{"formula": "AlInSc4", "sg": "P-6m2", "xc": "LAK", "volume [Å³ per atom]": 22.9}
{"formula": "Sn2GeSi6C", "sg": "Cm", "xc": "r²SCAN", "volume [Å³ per atom]": 20.8}
{"formula": "AlIn2As2Sb", "sg": "P3m1", "case": "on the lattice of In2AlP2Sb", "xc": "GGA-PBEsol", "lowest optical phonon at the zone centre (negative if imaginary) [cm⁻¹]": 26.91}
{"formula": "MoFr2OI5", "sg": "I4mm", "xc": "HISS", "remark": "not the ground state; without LO-TO splitting", "highest zone-center phonon [cm⁻¹]": 1064}
{"formula": "CoPt3", "sg": "C2/m", "case": "+1.2% biaxial strain in the (001) plane", "observed": "unstrained CoPt3 (Pm-3m): volume = 14.06 Å³/atom (diffraction)", "xc": "GGA-PBEsol", "volume [Å³ per atom]": 14.3}
{"formula": "NbHf3CN3", "sg": "P4/mmm", "xc": "HSE", "volume [Å³ per atom]": 11.5}
{"formula": "TeAsCl", "sg": "P63mc", "case": "-2.4% uniaxial strain along [1-100]", "xc": "HSE06+D3", "volume [Å³ per atom]": 26.4}
{"formula": "Ru7Ir", "sg": "P-6m2", "xc": "r²SCAN", "density of states within about 0.2 eV of the Fermi level [states/eV per atom]": 0.741}
{"formula": "Ga2In2PSbAs2", "sg": "Pm", "xc": "GGA-PBEsol", "bulk modulus [GPa]": 59}
{"formula": "Sn3Co6TiZr2", "sg": "Immm", "xc": "r²SCAN", "volume [Å³ per atom]": 14.9}
{"formula": "AlB2-type TiB2", "case": "+1.2% biaxial strain in the (10-10) plane", "observed": "unstrained TiB2 (P6/mmm): volume = 8.55 Å³/atom (diffraction)", "xc": "r2SCAN-L", "volume [Å³ per atom]": 8.7}
{"formula": "Cd2MgTe3", "sg": "Cmc21", "xc": "optB86b-vdW", "formation energy [eV per atom]": -0.53}
{"formula": "ScGaN2", "sg": "R-3m", "xc": "GGA-PBEsol", "lowest optical phonon at the zone centre (negative if imaginary) [cm⁻¹]": 134.7, "mean lattice thermal conductivity at 300 K [W/(m K)]": 10.93, "lattice thermal conductivity across the c axis at 300 K [W/(m K)]": 11.74, "lattice thermal conductivity along the c axis at 300 K [W/(m K)]": 9.308, "mean lattice thermal conductivity at 300 K with a single isotope of each element [W/(m K)]": 10.99}
{"formula": "Rb5LiSOTe", "sg": "P4mm", "xc": "r2SCAN+D3(BJ)-ATM", "mean electronic relative permittivity": 2.966, "long-wavelength refractive index (mean over directions)": 1.722}
{"formula": "Ca2C3", "sg": "C2/m", "xc": "GGA-PBEsol", "transverse speed of sound in a polycrystal [km/s]": 3.996, "elastic Debye temperature [K]": 547.4}
{"formula": "SnMo2S6", "sg": "P-3m1", "xc": "PBEsol+DMFT", "largest lasting moment of a d shell in the paramagnet [μB]": 0.173, "largest instantaneous moment of a d shell [μB]": 1.829, "mass enhancement of the quasiparticles": 1.177}